According to DFT-r2SCAN, Ga$_{3}$Zn$_{2}$Sc in P4mm, tetragonal has a flat-surface solar absorptance of 28 %, a plasmonic figure of merit −ε′/ε″ at 633 nm of 0.44, an optical reflectance for 633 nm light of 74 %, a visible light transmittance of a film 10 nm thick of 10 %, a difference in reflectivity between polarization directions at a wavelength of 633 nm of 6 points and a ratio of the two largest principal plasma energies (smaller/larger) of 1.
At the DFT-r2SCAN level, Ga$_{2}$LiSbO$_{6}$ in R3, rhombohedral shows an enthalpy of formation of -1.94 eV per atom.
According to r²SCAN+rVV10, Ba$_{2}$P$_{7}$Cl in P2$_{1}$/m, monoclinic has a cell volume per atom of 25.2 A^3/atom. Experiment gives it a volume of 25.27 Å³/atom (diffraction).
At the DFT-PBEsol level, L12 CdPt$_{3}$ shows a room-temperature resistivity of 11.1 μΩ-cm.
According to DFT-r2SCAN, Zr$_{2}$GaLu$_{3}$F$_{20}$ in C2, monoclinic has a computed VBM–CBM gap of 6.15 eV.
At the r²SCAN+rVV10 level, PbBa$_{2}$O$_{3}$ in Cm, monoclinic shows a computed direct gap E$_{g}$^dir of 3.06 eV.
According to r²SCAN, averaged at 300 K, RbSbO$_{2}$ in C2/c, monoclinic has an average hole effective mass of 2.94 mₑ.
At the DFT-PBEsol level, RhScLiGe in F$\bar{4}$3m, cubic shows a total magnetic moment per atom of 0.00 μB/atom.
According to DFT-r2SCAN, MgAs$_{2}$O$_{6}$ in P$\bar{3}$1m, trigonal has a computed VBM–CBM gap of 4.05 eV.
At the DFT-r2SCAN level, Hg$_{2}$MgY in Fm$\bar{3}$m, cubic shows a density ρ of 9.43 g/cc, an energy above the convex hull of competing phases of -87 meV per atom, a cohesive energy E$_{c}$ of 2.21 eV per atom and a density of states at the Fermi level of 0.29 per eV per atom.
According to the Bethe-Salpeter equation (on r²SCAN's bands), SrBa$_{2}$O$_{3}$ in I4/mmm, tetragonal has a S$_{1}$ exciton binding energy (BSE) of 0.390 eV.
According to DFT-HSE06, NiGeSe in Pca2$_{1}$, orthorhombic has a computed VBM–CBM gap of 0.00 eV.